1. O4 Si1 Sn1 in C2: PBEsol m_e* 0.64 m0
2. Al1 Lu2 O6 Sc1 in P-6m2: HSE06 computed electronic band gap 4.85 eV
3. TiNbN2 in P-6m2, at 2 GPa: PET-OMAD-S (machine-learned potential) volume 9.8 Å³/atom
4. Cl2 Cs2 F4 Si1 in I4/mmm: r2SCAN volume 22.5 Å³/atom
5. VPtSi in F-43m, on the lattice of VNiSi: PBEsol density of electronic states g(E) within roughly 0.2 eV on either side of the Fermi level 0.712 states/eV per atom, mean Fermi velocity ⟨v_F⟩ 2.304 10⁵ m/s, spin polarization near E_F 44.36 %, maximum local spin moment 0.771 μ_B
6. Ag1 Ru3 Si2 in P6/mmm: PW91 (remark: doubtful) density of electronic states g(E) within roughly 0.2 eV on either side of the Fermi level 1.029 states/eV per atom
7. H3 Y1 in Fm-3m, +2.4% biaxial strain parallel to (001): AM05 volume 8.4 Å³/atom; vs experimental value: unstrained H3 Y1 (P-3c1): volume 9.57 Å³/atom (diffraction)
8. WGeSi in Cmcm, +2% biaxial strain in the (010) plane, other dimensions held: PBE (remark: doubtful) density of electronic states g(E) within roughly 0.2 eV on either side of the Fermi level 0.180 states/eV per atom
9. I1 Lu1 Rb1 Sb1 in R3m, pressure: 4 GPa: PBE m_e* 0.56 m0
10. Al1 As4 B2 Ga1 in Pmm2: PBEsol formation energy 0.45 eV per atom
11. Ge1 Nb1 O8 Si1 Y1 in I-4m2: SevenNet-l3i5 (machine-learned potential) frequency of the lowest Γ-point optical mode (negative values denote imaginary frequencies) 102.3 cm-1
12. 1T-SnS2, -0.8% biaxial strain parallel to (0001): PBE+D3(BJ) ε(0) 15.0; vs experimental value: unstrained SnS2 (P-3m1): static permittivity 17.8 (in the basal plane, infrared reflectivity)
13. O8 Si1 Ti3 in Pm: PBEsol computed electronic band gap 2.60 eV
14. carobbiite (KF): optB88-vdW computed min. direct gap 6.264 eV; vs experimental value: band gap 10.8 eV
15. C1 Hf1 N1 Nb1 in P4/mmm, +1.5% biaxial strain parallel to (001): LDA computed electronic band gap 0.00 eV
16. Ba2 Mn1 Nb1 O6 in I4/mmm: r2SCAN maximum local spin moment 3.680 μ_B
17. Co4 Ge1 Si3 in R3, uniaxial strain ε = -1% along [11-20]: SevenNet-0 (machine-learned potential) E(ε) − E(0) 0.752 meV per atom, stress along the uniaxial loading direction (positive for tension) -2.160 GPa
18. Pb1 Sn1 in Fm-3m: PBEsol density 8.982 g/cm³, nearest-neighbor distance averaged over all atoms 3.112 Å, cell length a 6.223 Å, average distance from the Pb site to its 6 nearest neighbors 3.112 Å
19. Sc4InGaN6 in C2/m: r2SCAN computed min. direct gap 1.445 eV
20. As2 Se3, two-dimensional (2D) nanosheet, uniaxial strain ε_xx = +2.4%, x ∥ shortest lattice vector: LDA valence band maximum below the vacuum level 5.39 eV
21. Ge2 O8 Pb1 Si1 in Cmmm: WC (remark: doubtful: it includes the strain energy of another functional's geometry) formation energy -1.67 eV per atom
22. Ga1 In3 Se4 in Cmmm: r2SCAN (remark: without LO-TO splitting) highest-frequency Γ mode without LO–TO splitting 147 cm-1
23. O5 Ta1 V1 in Pmm2: HSEsol computed min. direct gap 2.523 eV
24. Mg1 O3 Ti1 in R3c, keeping the MgSiO3 lattice: PBE (remark: without LO-TO splitting) highest-frequency Γ mode without LO–TO splitting 903 cm-1; vs experimental value: unstrained Mg1 O3 Ti1 (R-3): highest zone-centre phonon 714 cm⁻¹ (powder, 293 K, Raman spectroscopy)
25. Cl2 Mo1 P2 Zr1, two-dimensional (2D) nanosheet: r2SCAN density of electronic states g(E) within roughly 0.2 eV on either side of the Fermi level 0.638 states/eV per atom, mean 2D Young's modulus 45.99 N/m
26. Mo2 S2 Se1 Te1 in P3m1, -2.4% biaxial strain parallel to (0001): PET-OMat-S+D3(BJ) (machine-learned potential) volume 18.8 Å³/atom
27. Al3 As6 Ga2 In1 in Cm, keeping the InGa2Al3P6 lattice: PBE0@PBE computed electronic band gap 2.39 eV
28. Sn1 Te2 Zn1 in Pmmn, pressure: 4 GPa: rev-vdW-DF2 volume 25.7 Å³/atom
29. Cd1 Mg1 S1 Se1 in Pmm2: PBE volume 26.4 Å³/atom
30. Cu1 Mo1 Ti1 in F-43m: EAM (force field) frequency of the lowest Γ-point optical mode (negative values denote imaginary frequencies) 151.8 cm-1
31. rutile WO2 in P4_2/mnm: r2SCAN incompressibility 318 GPa
32. Pt2GeSi in Pmc21, on the lattice of Ni2GeSi: RPBE computed electronic band gap 0.00 eV